DFT results

In4SbSe3 (I4/mmm) (-1% biaxial strain in the (001) plane) was studied in MS-PBEl, where its calculated E_g equals 0.0 eV.
Co₈Fe₄Si₃Ge (No. 221) was studied in r2SCAN-L, where its calculated E_g equals 0.0 eV.
Within DD-PBE0, the magnesium tin chloride MgSnCl₆ (No. 148) is found to have a calculated E_g of 4.6 eV.
the ruthenium nickel aluminum silicide Ru₂Ni₃Al₃Si₂ (No. 38) was studied in HISS, where its calculated E_g equals 0.0 eV.
Within rev-vdW-DF2, Al2SSe2 (P-3m1) (remark: doubtful) is found to have a calculated E_g of 0.5 eV.
Within HSE06, the scandium tantalum oxide ScTa₃O₉ (No. 62) is found to have a calculated E_g of 4.2 eV.
C₁₃H₆F₃I₂N (No. 19) was studied in HSE06+D3, where its calculated E_g equals 3.3 eV.
the niobium arsenide NbAs₂ (No. 12) (ε_biax = -1.2% in the (001) plane) was studied in SCAN, where its calculated E_g equals 0.0 eV. In the lab, unstrained NbAs2 (C2/m) shows a band gap of 0 eV (a metal, no gap).
ilmenite-type MgGeO₃ (uniaxially strained by -1.5% along [11̄00]) was studied in r2SCAN, where its calculated E_g equals 4.8 eV. When unstrained MgGeO3 (Pbca) is measured, the optical gap is 5.68 eV (polycrystal, 295 K, diffuse reflectance).
He (No. 225) was studied in r2SCAN+D3(BJ), where its calculated E_g equals 18.2 eV.
GaBAs₂ (No. 160) (keeping the InBAs₂ lattice) was studied in LDA, where its calculated E_g equals 0.0 eV.
Within r2SCAN-L, the Sc-Co-Pt compound Sc₃CoPt₂ (No. 123) (at p = 4 GPa) is found to have a calculated E_g of 0.0 eV.
Y2Cr2C3 (C2/m) (+2% biaxial strain in the (001) plane, other dimensions held) was studied in r2SCAN, where its calculated E_g equals 0.0 eV.
Within revM11, AgFeClBr₃ (No. 1) is found to have a calculated E_g of 7.9 eV.
Within evGW0@PBEsol, Rb₂CdGeTe₄ (No. 121) (keeping the Cs₂CdGeTe₄ lattice) is found to have a calculated E_g of 2.1 eV.
Within TASK, C₂Br₃N (No. 14) (at p = 1.5 GPa) is found to have a calculated E_g of 4.0 eV.